DFT results

We ran vdW-DF-C09 on Sr₆CN₂S (P4/mmm) (remark: doubtful: it includes the strain energy of another functional's geometry) and found that its energy of formation is -0.70 eV per atom.

We ran LDA on the Hf-Zr-Mn compound Hf₄Zr₃Mn (Pmm2) (remark: doubtful: it includes the strain energy of another functional's geometry) and found that its energy of formation is 0.18 eV per atom.

We ran PBE+D3(BJ) on wurtzite cadmium(II) selenide and found that its energy of formation is -0.55 eV per atom. Measurements on CdSe (P63mc) find a formation enthalpy of -143.1 kJ/mol (α, 298.15 K, selected value from second and third law evaluations, vapour pressure and EMF).

When In₅AlN₅P (P3m1) is calculated with LDA, the energy of formation is -0.27 eV per atom.

We ran PBE on Nd22MnOs7 (Fm-3m) and found that its energy of formation is 0.05 eV per atom.

We ran PBEsol on the manganese iron palladium boride MnFe₂PdB₂ (Cmm2) and found that its energy of formation is -0.22 eV per atom.

When TaSiC₂ (P6₃mc) is calculated with r²SCAN (remark: doubtful: it includes the strain energy of another functional's geometry), the energy of formation is -0.01 eV per atom.

We ran PET-OMAD-S (machine-learned potential) on the lead tin telluride Pb₄SnTe₅ (I4/mmm) and found that its energy of formation is -0.36 eV per atom.

When Sn₃PtS₆Se₂ (Cm) is calculated with PET-MAD-S 1.6+D3(BJ) (machine-learned potential), the energy of formation is -0.54 eV per atom.

We ran WC on the Pb-Sn-Bi compound PbSnBi₂ (P6̄m2) (remark: doubtful: it includes the strain energy of another functional's geometry) and found that its energy of formation is 0.18 eV per atom.

We ran WC on the lead calcium zirconium oxide PbCaZr₂O₆ (I4̄2m) (remark: doubtful: it includes the strain energy of another functional's geometry) and found that its energy of formation is -2.94 eV per atom.

When KNiAsO₄ (R3̄) is calculated with PBE+U, the energy of formation is -1.81 eV per atom.

When copper scandium oxide (P4/mmm) is calculated with PBE+D3(BJ), the energy of formation is -1.87 eV per atom.

We ran PBEsol on InAuSb2 (P3m1) and found that its energy of formation is 0.11 eV per atom.

We ran PET-OMAD-S (machine-learned potential) on the Li-Cd compound Li₂Cd₅ (P4/mbm) and found that its energy of formation is -0.13 eV per atom.

When Y₂NiSiS₆ (P4/mmm) is calculated with PBE (remark: doubtful: it includes the strain energy of another functional's geometry), the energy of formation is -0.97 eV per atom.

We ran PET-OMat-S (machine-learned potential) on SnPt₂Sb₂Te₆ (R3m) (remark: doubtful: it includes the strain energy of another functional's geometry) and found that its energy of formation is -0.14 eV per atom.

When zinc tin trioxide (R3m) is calculated with PBE+D3(BJ), the energy of formation is -1.45 eV per atom.

When germanium(IV) sulfide (P4₂/nmc) is calculated with PET-MAD-S 1.6 (machine-learned potential) (remark: doubtful: it includes the strain energy of another functional's geometry), the energy of formation is -0.39 eV per atom. Measurements on GeS2 (P21/c) find a formation enthalpy of -125 kJ/mol (at 298 K, by fluorine bomb calorimetry).

When Bi3InGa2N6 (P3m1) is calculated with optB88-vdW (remark: doubtful: it includes the strain energy of another functional's geometry), the energy of formation is 0.19 eV per atom.

When YSc2In2N5 (I4mm) is calculated with LDA, the energy of formation is -1.29 eV per atom.

When SiSn (Fm-3m) is calculated with WC, the energy of formation is 0.27 eV per atom.

We ran PBEsol on the tantalum titanium silicide TaTiSi (P3₂12) and found that its energy of formation is -0.46 eV per atom.

We ran PBE on SnGe₃Se₃Te (Pm) (remark: doubtful: it includes the strain energy of another functional's geometry) and found that its energy of formation is -0.22 eV per atom.